compound	symmetry	system	experiment	theory	remark	result
trigonal Cd₂HgS₂Se	P3m1	-	-	PBE+D3(BJ)	-	ΔHf -0.54 eV per atom
monoclinic SrSO₃	P2₁/m	-	-	PBEsol	-	average volume per atom 13.9 Å³/atom
Hg2Zn6S7Se	P3m1	-	-	Stillinger-Weber (force field)	-	average volume per atom 21.5 Å³/atom
rhombohedral InBiC₃N₆	R3c	-	-	PBEsol	-	crystallographic density Dx 4.249 g/cm3; average nearest-neighbor distance 1.427 Å; cell parameter a 6.411 Å; unit-cell edge length c 29.25 Å; average distance from the Bi site to its 6 nearest neighbors 2.430 Å
tetragonal ordered Hf₀.₅Zr₀.₅O₂	P4̄m2	under 12 GPa pressure	-	CHGNet 0.3.0 (machine-learned potential)	without LO-TO splitting	highest Γ-point phonon frequency 700 cm-1
YGa2AlN4	Pm	-0.8% uniaxial strain along [100]	-	HSE06@PBE	-	calculated minimum direct energy gap 2.983 eV
LaY3Mn4Si4	P4mm	-	-	PBE	-	cell parameter a 3.928 Å; unit-cell edge length c 14.87 Å
tetragonal PbTiO₃	P4mm	(110) plane strained biaxially by -2.4%	-	HSE06	-	calculated minimum direct energy gap 3.863 eV
SnSSe	-	isolated sheet	-	HSE06@PBE	-	calculated bandgap energy 1.64 eV
tetragonal ZrTaPdZn	P4mm	-	-	PBEsol	-	average volume per atom 16.9 Å³/atom
beta-NiAl	-	-	-	PBEsol	-	density of electronic states g(E) within roughly 0.2 eV on either side of the Fermi level 0.413 states/eV per atom
orthorhombic ordered KCl₀.₂₅Br₀.₇₅	Cmmm	-	-	HSE06@PBE	-	calculated bandgap energy 5.07 eV
monoclinic MnGaSe₂Cl	P2/m	-	-	PBEsol	not the ground state	magnetic moment 0.96 μB/atom
orthorhombic ordered Ga₀.₇₅Al₀.₂₅P	Amm2	(001) plane strained biaxially by +2%, remaining dimensions unchanged	-	PET-OMAD-S (machine-learned potential)	-	strain-induced change in total energy 8.686 meV per atom; average of the two in-plane principal stresses (tension taken as positive) 3.299 GPa
hexagonal CaCuP	P6₃/mmc	[0001] axis strained uniaxially by +1.5%	-	PET-OMAD-S (machine-learned potential)	-	average volume per atom 18.0 Å³/atom
tetragonal NaKNiF₄	I4mm	(001) plane strained biaxially by +1.2%	-	PBEsol	-	(001) out-of-plane strain -0.723 %
tetragonal ordered Ca₀.₅Sr₀.₅SnO₃	P4/mmm	-	-	r2SCAN	-	compression modulus 169 GPa
MgZnO2	P-4m2	-	Mg0.5Zn0.5O (alloy): band gap 4.5 eV (film)	r2SCAN	-	calculated bandgap energy 2.52 eV
Bi₂Se₂Te	-	isolated sheet	-	HSE06@PBE	-	calculated minimum direct energy gap 1.966 eV
rhombohedral ordered Si₁.₅Ge₁.₅N₄	R3	uniaxially strained by +4.5% along [0001], zero transverse strain	-	PBE+D3(BJ)	doubtful	harmonic average of the effective mass of holes over crystal directions 1.377 m0
monoclinic LaLuO₃	P2₁/m	-	-	PW91	-	CBM effective mass 1.40 m0
hexagonal Ge₅C	P6̄2m	-	-	PBE	-	cell parameter a 6.590 Å; unit-cell edge length c 6.138 Å; crystallographic density Dx 5.397 g/cm3; average nearest-neighbor distance 2.117 Å; shortest Ge–X distance (X in the first shell) 2.072 Å; first-shell Ge bond distance (max.) 2.489 Å
orthorhombic V₃GaSn	Pnma	-	-	PBE	-	magnetic moment 0.00 μB/atom
zinc-blende AlAs	F-43m	at 4 GPa	AlAs (cubic, F-43m) at ambient pressure: smallest direct gap 2.95 eV	GW (G0W0@PBEsol)	-	calculated minimum direct energy gap 3.115 eV
BaZrIr6Si4	P6/mmm	-	-	PBE	doubtful: it includes the strain energy of another functional's geometry	ΔHf -0.59 eV per atom
trigonal Ti₂ZrS₃Se₃	P3m1	-	-	LDA	doubtful	density of electronic states g(E) within roughly 0.2 eV on either side of the Fermi level 0.238 states/eV per atom
diopside (CaMgSi₂O₆)	C2/c	-	-	PBE0@PBE	-	calculated minimum direct energy gap 8.024 eV
monoclinic PdAs₂	C2/c	-	PdAs2 (Pa-3): volume 17.87 Å³/atom (diffraction)	LDA	-	average volume per atom 18.9 Å³/atom
orthorhombic Ba₂TiPbO₆	Amm2	[100] axis strained uniaxially by -3%	-	MACE-MPA-0+D3(BJ) (machine-learned potential)	-	strain-induced change in total energy 7.037 meV per atom; σ (uniaxial, tension positive) -4.988 GPa
hexagonal TaMoPt₂Se₈	P6̄m2	[11̄00] axis strained uniaxially by +0.8%	-	r2SCAN+rVV10	-	cell parameter a 3.475 Å; unit-cell edge length c 25.00 Å; crystallographic density Dx 8.292 g/cm3; average nearest-neighbor distance 2.551 Å; shortest Se–X distance (X in the first shell) 2.502 Å; first-shell Se bond distance (max.) 2.601 Å
monoclinic ordered GeS₀.₂₅Se₀.₇₅	Pm	[100] axis strained uniaxially by +2.4%	-	r2SCAN	doubtful: it includes the strain energy of another functional's geometry	strain-induced change in total energy -1.764 meV per atom
Ti2SbAsTe5	P3m1	-	-	PBE	-	density of electronic states g(E) within roughly 0.2 eV on either side of the Fermi level 0.773 states/eV per atom